{"compound": "Cd2ZnSe3", "space_group": "P3m1", "method": "PET-OMAD-S (machine-learned potential)", "mean atomic volume [Å^3/atom]": 26}
{"compound": "CuPt-ordered InGaSb2", "space_group": "R3m", "system": "+2.4% biaxial strain in the (0001) plane", "method": "PET-OMat-S (machine-learned potential)", "mean atomic volume [Å^3/atom]": 35}
{"compound": "Na3Cl2Br", "space_group": "P-6m2", "system": "+3% biaxial strain in the (0001) plane", "method": "PBEsol", "mean atomic volume [Å^3/atom]": 25}
{"compound": "monoclinic Ge3N2P2", "space_group": "#11", "method": "LDA", "mean atomic volume [Å^3/atom]": 16}
{"compound": "monoclinic Ru5Rh", "space_group": "#12", "system": "+0.8% biaxial strain parallel to (001)", "method": "r2SCAN", "mean atomic volume [Å^3/atom]": 14}
{"compound": "tetragonal ReMoO6", "space_group": "#123", "system": "+2% biaxial strain parallel to (001)", "method": "PBE", "mean atomic volume [Å^3/atom]": 14}
{"compound": "orthorhombic TiNbO4", "space_group": "#31", "method": "PBEsol", "mean atomic volume [Å^3/atom]": 11}
{"compound": "Mo2SSe2Te", "space_group": "P3m1", "system": "+1.5% biaxial strain in the (0001) plane", "method": "LDA", "mean atomic volume [Å^3/atom]": 21}
{"compound": "PdNi", "space_group": "P-6m2", "system": "+0.75% biaxial strain in the (10-10) plane", "method": "AM05", "mean atomic volume [Å^3/atom]": 13}
{"compound": "cubic perovskite lanthanum aluminate", "system": "uniaxial strain ∥ [001]: -3%", "experimental value": "unstrained LaAlO3 (Pm-3m): volume 11.08 Å³/atom (diffraction)", "method": "PBEsol+D4", "mean atomic volume [Å^3/atom]": 10}
{"compound": "ZrO2", "space_group": "Pca21", "system": "-1% biaxial strain in the (001) plane", "experimental value": "unstrained ZrO2 (Pca21): volume 11.28 Å³/atom (diffraction)", "method": "rigid-ion Morse (force field)", "mean atomic volume [Å^3/atom]": 11}
{"compound": "orthorhombic lithium orthotitanate (Li4TiO4)", "space_group": "#63", "system": "uniaxial strain ∥ [001]: +0.5%", "method": "PBE", "mean atomic volume [Å^3/atom]": 10}
{"compound": "monoclinic Li2Ag3In3", "space_group": "#8", "system": "-1.5% biaxial strain parallel to (001)", "method": "PBE+D3(BJ)", "mean atomic volume [Å^3/atom]": 18}
{"compound": "hexagonal Tl3ClBr2", "space_group": "#187", "method": "PBE", "mean atomic volume [Å^3/atom]": 37}
{"compound": "tetragonal nickel(II) sulfide (NiS)", "space_group": "#131", "experimental value": "NiS (R3m): volume 13.96 Å³/atom (diffraction)", "method": "PBEsol", "mean atomic volume [Å^3/atom]": 15}
{"compound": "orthorhombic Hf2Ni3Si4", "space_group": "#64", "system": "+3% biaxial strain parallel to (001)", "method": "optB88-vdW", "mean atomic volume [Å^3/atom]": 14}